Within r2SCAN, Na4TeO5 [I4] (+1% equibiaxial strain in (110)) is found to have a mean atomic volume of 12.9 A^3/atom. Measurements on unstrained Na4TeO5 (P-1) find a volume of 11.88 Å³/atom (diffraction).